When Ti3Al2N2 in R-3m is calculated with r2SCAN+rVV10, the ΔH$_{f}$ is -1.30 eV/atom.

We ran r²SCAN on CsNa$_{2}$PO$_{4}$ in Cmcm and found that its ΔH$_{f}$ is -2.33 eV/atom.

We ran r²SCAN on ScRh$_{2}$Ge in I4/mmm and found that its ΔH$_{f}$ is -0.91 eV/atom.

When Ca3Mg4Si4 in Immm is calculated with GGA-PBEsol, the ΔH$_{f}$ is -0.40 eV/atom.

When TiRhAs in Pnma is calculated with r2SCAN+rVV10, the ΔH$_{f}$ is -0.98 eV/atom.

When Ac$_{2}$BiAs in P4/mmm is calculated with r²SCAN, the ΔH$_{f}$ is -1.47 eV/atom.

When SbIO$_{6}$ in P312 is calculated with r2SCAN+rVV10, the ΔH$_{f}$ is -0.68 eV/atom.

When LaNiH4 in Cmcm is calculated with r²SCAN, the ΔH$_{f}$ is -0.55 eV/atom.

When AuCu3-type LuGa$_{3}$ is calculated with GGA-PBE, the ΔH$_{f}$ is -0.47 eV/atom. Experiment gives it a formation enthalpy of -209 kJ/mol (high-temperature direct synthesis calorimetry).

When YTa$_{5}$Ru$_{4}$ in P4/mmm is calculated with GGA-PBEsol, the ΔH$_{f}$ is -0.32 eV/atom.

When TiGe$_{3}$O$_{8}$ in P-4m2 is calculated with r2SCAN+rVV10, the ΔH$_{f}$ is -2.00 eV/atom.

When Ba$_{3}$MgS$_{3}$Cl$_{2}$ in P6$_{3}$/mcm is calculated with r²SCAN, the ΔH$_{f}$ is -2.39 eV/atom.

We ran r2SCAN+rVV10 on MgSb$_{2}$Se$_{4}$ in Fd-3m and found that its ΔH$_{f}$ is -0.53 eV/atom.

When CeNiSn in Pnma is calculated with GGA-PBEsol, the ΔH$_{f}$ is -0.58 eV/atom.

When Sc$_{3}$Si$_{5}$ in P-62m is calculated with r²SCAN, the ΔH$_{f}$ is -0.63 eV/atom. In the lab, Sc3Si5 (AlB2 type, P6/mmm) shows a formation enthalpy of -569 kJ/mol (298 K).

When LaPt$_{6}$B$_{2}$ in C2/m is calculated with r²SCAN, the ΔH$_{f}$ is -0.73 eV/atom.

When Heusler Co$_{2}$FeSi is calculated with r²SCAN, the ΔH$_{f}$ is -0.42 eV/atom. Measurements on Co2FeSi (Fm-3m) find a formation enthalpy of -154 kJ/mol (powder, 298 K, high-temperature direct synthesis calorimetry).

When Ru$_{2}$Rh$_{2}$Al$_{3}$Sn$_{2}$ in Cmmm is calculated with r²SCAN, the ΔH$_{f}$ is -0.66 eV/atom.

We ran r²SCAN on Cs2RbBiF6 in P21/c and found that its ΔH$_{f}$ is -2.84 eV/atom.

We ran r2SCAN+U on FeAsO4 in C2221 and found that its ΔH$_{f}$ is -1.50 eV/atom. Experimentally, FeAsO4 (P21/c) has a formation enthalpy of -899 kJ/mol (298.15 K, calorimetry).

When LiBa$_{2}$LuSi$_{2}$ in Pccm is calculated with r2SCAN+rVV10, the ΔH$_{f}$ is -0.53 eV/atom.

We ran r²SCAN on RbHo3Al10C10 in P21/m and found that its ΔH$_{f}$ is -0.37 eV/atom.

When AcGaSi in Pmma is calculated with r²SCAN, the ΔH$_{f}$ is -0.71 eV/atom.

We ran r²SCAN on Zr$_{3}$Be$_{4}$ in Immm and found that its ΔH$_{f}$ is -0.13 eV/atom.